- Co5NiPt3 (space group No. 157): r²SCAN mean density of states in a window of roughly ±0.4 eV centred on EF 0.868 states/eV per atom, DOS spin polarization near EF -65.36 %, maximum atom-resolved spin moment 2.067 μ_B, mixing energy relative to Ni2Pt and Co2Pt in the P-3m1 structure -6.965 meV atom⁻¹
- InGa2AlP4 (space group No. 25): evGW0@PBEsol calculated lowest direct bandgap 2.207 eV
- PtAg2Cu (space group Cmmm): MS-PBEl cell volume per atom 15 A^3/atom
- MgTe (space group No. 166), uniaxial strain ε = +1% along [11-20]: PET-OMat-S+D3(BJ) (machine-learned potential) cell volume per atom 32 A^3/atom [experimental value: unstrained MgTe (P63mc): volume = 33.00 Å³/atom (diffraction)]
- SrCa2LiN (space group No. 123): PET-OMAD-S (machine-learned potential) cell volume per atom 26 A^3/atom
- Ba2SrMnReO8 (space group No. 160): optB88-vdW mean density of states in a window of roughly ±0.4 eV centred on EF 0.433 states/eV per atom, DOS spin polarization near EF 71.21 %, maximum atom-resolved spin moment 1.980 μ_B
- KY2FeO6 (space group No. 148): PBEsol+DMFT largest long-lived d-shell local moment in the paramagnetic state 2.888 μ_B, largest instantaneous d-electron local moment 3.149 μ_B
- FeZn2 (space group No. 63): PBEsol speed of sound (longitudinal, polycrystalline) 4.939 km/s, vt (polycrystal) 2.565 km/s, Debye temperature derived from elastic moduli 367.1 K
- CaAl2C2 (space group No. 164), at 4 GPa: HSE06 calculated band gap 1.6 eV
- In2S3 (space group No. 12), biaxially strained by +1% in the (001) plane: r²SCAN unit cell dimension a 6.637 Å, lattice constant b 11.50 Å, cell length c 6.572 Å, D_calc 4.594 g cm⁻³, average nearest-neighbour interatomic distance 2.581 Å, distance from sulfur to the closest atom in its first coordination shell 2.572 Å [experimental value: unstrained In2S3 (β, I41/amd): density = 4.61 g/cm³]
- CaCuF6 (space group No. 148), biaxially strained by -1.6% in the (0001) plane: PBEsol DOS spin polarization near EF 99.97 %, maximum atom-resolved spin moment 0.520 μ_B, E_strain 0.416 meV atom⁻¹, mean in-plane normal stress in the tension-positive convention -0.449 GPa
- Pb4Ge3Sn (space group No. 160): PBEsol cell volume per atom 33 A^3/atom
- CuAlSTe (space group No. 24): r²SCAN unit cell dimension a 5.676 Å, lattice constant b 5.692 Å, cell length c 11.19 Å, D_calc 4.597 g cm⁻³, average nearest-neighbour interatomic distance 2.387 Å
- GaIn2Sb3 (space group No. 156): PET-OMAD-S (machine-learned potential) Hill shear modulus 21.73 GPa, polycrystalline Young's modulus (Hill) 55.87 GPa, C11 75.73 GPa, C12 28.42 GPa, C13 24.74 GPa, C33 83.04 GPa
- FeB (space group Cmcm), +6.75% shear strain between [100] and [001]: PBEsol+DMFT largest long-lived d-shell local moment in the paramagnetic state 0.979 μ_B, largest instantaneous d-electron local moment 1.923 μ_B, quasiparticle mass renormalisation 2.711
- HgCd3Te4 (space group No. 121): r²SCAN C33 51.53 GPa, C44 19.89 GPa, Poisson's ratio from the Hill-averaged bulk and shear moduli 0.344, speed of sound (longitudinal, polycrystalline) 3.098 km/s, vt (polycrystal) 1.509 km/s, Debye temperature derived from elastic moduli 153.8 K